Task: estimate the PBE result for ordered In0.5Al0.5N in P3m1.
Answer: volume 13.4 Å³ per atom

Q: What does PBE give for WNbO4 in Pmmm (with the lattice vectors of WIrO4) (remark: doubtful: the average over energy may be far from the value at the Fermi level itself, and can even change the other way)?
A: The density of states within about 0.4 eV of the Fermi level is 0.627 states/eV per atom.

Task: estimate the PBE result for Nb4GeC3 in P-43m.
Answer: computed band gap 0.00 eV

Task: estimate the PBE+U result for CsCoMnF6 in Imma.
Answer: lattice constant a 7.320 Å, lattice constant b 7.771 Å and lattice constant c 10.46 Å

Task: estimate the PBE result for Cu3TeS3Cl in R3m (biaxial ε_∥ = -0.8%, (10-10) plane).
Answer: volume 20.4 Å³ per atom
Measurements on unstrained Cu3TeS3Cl (R3m) find a volume of 20.25 Å³/atom (diffraction).

Q: What does revPBE+D3(BJ) give for Zn4SSeTe2 in Pm?
A: The mean electron effective mass is 0.12 electron masses.

Q: What does PBEsol give for ordered ScIn0.5Ga0.5O3 in R3 (uniaxial [0001] strain of -3%, laterally clamped)?
A: The mean electron effective mass is 0.40 electron masses.

Task: estimate the PET-OMat-S (machine-learned potential) result for GdOs2Si2 in I4/mmm.
Answer: volume 17.1 Å³ per atom

Task: estimate the LDA result for Pb3HfTi2O9 in Cm.
Answer: mean electron effective mass 0.80 electron masses

Q: What does vdW-DF-cx give for CsGeClI2 in Pmm2?
A: The computed band gap is 0.72 eV.

Task: estimate the PBEsol result for ordered Ga0.5Al0.5As0.5Sb0.5 in P3m1 (biaxial ε_∥ = +1%, (0001) plane).
Answer: strain normal to the (0001) plane -0.444 %

Q: What does PBEsol give for SrGeP2 in P3m1?
A: The density is 3.318 g/cm³, the mean distance to the nearest neighbour is 2.432 Å, the lattice constant a is 4.070 Å, the lattice constant c is 7.752 Å and the mean distance from the Sr site to its 4 nearest neighbours is 2.866 Å.

Task: estimate the PBEsol result for B20 RuGe in P213 (biaxial ε_∥ = -0.75%, (001) plane).
Answer: energy relative to the unstrained cell 1.259 meV/atom and mean in-plane stress, positive in tension -1.907 GPa

Task: estimate the PBEsol result for Pb2ZrSnSe6 in Cm.
Answer: volume 31.3 Å³ per atom

Q: What does LDA give for Ga2SeS in P-6m2?
A: The volume is 22.2 Å³ per atom.

Q: What does PBEsol give for In3NAsSb in P3m1 (at 1 GPa)?
A: The density of states within about 0.4 eV of the Fermi level is 0.153 states/eV per atom.